S$_3$SeVW [P3m1, #156] was studied in sX-LDA, where its largest spin moment on one atom equals 1.658 μB.

When CdTe (P63mc) is measured, the band gap is 1.47 eV (film, UV-Vis absorption). Within PBEsol, wurtzite CdTe [P6$_3$mc, #186] is found to have a calculated band gap of 0.71 eV.

Within WC, Ni2In [Cmcm] is found to have a density of states within about 0.2 eV of the Fermi level of 0.728 states/eV per atom.

Within HSE06@PBE, ordered In$_{0.25}$Al$_{0.75}$N [Pm, #6] (+1% biaxial strain in the (001) plane) is found to have a calculated band gap of 3.28 eV.

Within r2SCAN, Ca$_5$Ga$_4$Ge [P4/mmm, #123] (on the lattice of Ca5Ga4Sn) is found to have a mean distance to the nearest neighbour of 3.164 Å and a mean distance from the Ge site to its 14 nearest neighbours of 3.413 Å.

In the lab, unstrained Si (diamond cubic, Fd-3m) shows a band gap of 1.12 eV (300 K, absorptance spectroscopy with Tauc analysis). simple cubic Si (+2.25% biaxial strain in the (001) plane, other dimensions held) was studied in AM05, where its calculated band gap equals 0.00 eV.

Fe$_2$La$_2$O$_3$S$_2$ [I4/mmm, #139] (spins ferromagnetic) was studied in AM05, where its net moment equals 0.78 μB/atom.

Al$_4$B$_2$P$_3$Sb$_3$ [P$\bar{4}$m2, #115] was studied in HSE06, where its calculated smallest direct gap equals 0.455 eV and its hole mass (harmonic mean over directions) equals 0.314 m_e.

beta-Sn (+2.4% uniaxial strain along [001]) was studied in SG4 (remark: doubtful), where its energy relative to the unstrained cell equals 3.217 meV/atom.

Pt3Fe4 [R3] was studied in HSE06, where its volume equals 14.3 Å³/atom.

Within MS2, AlBGa$_3$Sb$_5$ [R3m, #160] is found to have a density of states within about 0.2 eV of the Fermi level of 0.031 states/eV per atom.

Within PBEsol, Ag$_3$Mo$_4$O$_{12}$ [Im$\bar{3}$, #204] is found to have a volume of 11.8 Å³/atom.

Within PBEsol, Ni$_3$Sb$_4$Sr$_2$Zr [P$\bar{4}$m2, #115] is found to have a bulk modulus of 83 GPa.

AuCuLa$_2$ [Pmc2$_1$, #26] was studied in HSE06, where its calculated band gap equals 0.00 eV.

Within r2SCAN, YBr3 [P63/m] (remark: doubtful: it relaxed to a cell whose proportions differ from the given one's by over 8%) is found to have a hole mass (harmonic mean over directions) of 2.054 m_e, an elastic constant C11 of 3.98 GPa, an elastic constant C12 of 6.71 GPa, an elastic constant C13 of 11.50 GPa and an elastic constant C33 of 82.56 GPa.

Within SevenNet-0 (machine-learned potential), CaZn2O3 [Immm] is found to have an energy of formation of -1.86 eV/atom.

Within PBEsol, BaHgKSb [P$\bar{4}$3m, #215] (remark: doubtful) is found to have an extinction coefficient at 589 nm of 3.535.

Fe$_5$Ni$_4$Si$_3$ [Imm2, #44] was studied in HSE06, where its energy of formation equals -0.35 eV/atom.

Within mBEEF, Sc3As2Se [P63/mmc] (+3% uniaxial strain along [0001], other dimensions held) is found to have a density of states within about 0.4 eV of the Fermi level of 0.346 states/eV per atom.

CaLu2ZrO6 [R3] was studied in MACE-MPA-0+D3(BJ) (machine-learned potential), where its elastic constant C44 equals 69.18 GPa, its Poisson's ratio (Hill average) equals 0.301, its longitudinal speed of sound in a polycrystal equals 5.782 km/s, its transverse speed of sound in a polycrystal equals 3.087 km/s and its elastic Debye temperature equals 430.4 K.

Within GFN1-xTB (tight binding), Cu$_6$Sn [R$\bar{3}$m, #166] is found to have a lowest optical phonon at the zone centre (negative if imaginary) of 55.12 cm⁻¹.

Within r2SCAN, Ag$_6$O$_7$Si$_2$ [P2/c, #13] (remark: doubtful: the cell may not be fully relaxed) is found to have a calculated band gap of 0.53 eV.

Within PBEsol, Cu$_7$Ti [P$\bar{6}$m2, #187] is found to have a density of states within about 0.2 eV of the Fermi level of 0.535 states/eV per atom.

Al$_4$NiRu$_3$ [Cmmm, #65] (+1.6% uniaxial strain along [001]) was studied in mBEEF, where its density of states within about 0.2 eV of the Fermi level equals 0.448 states/eV per atom.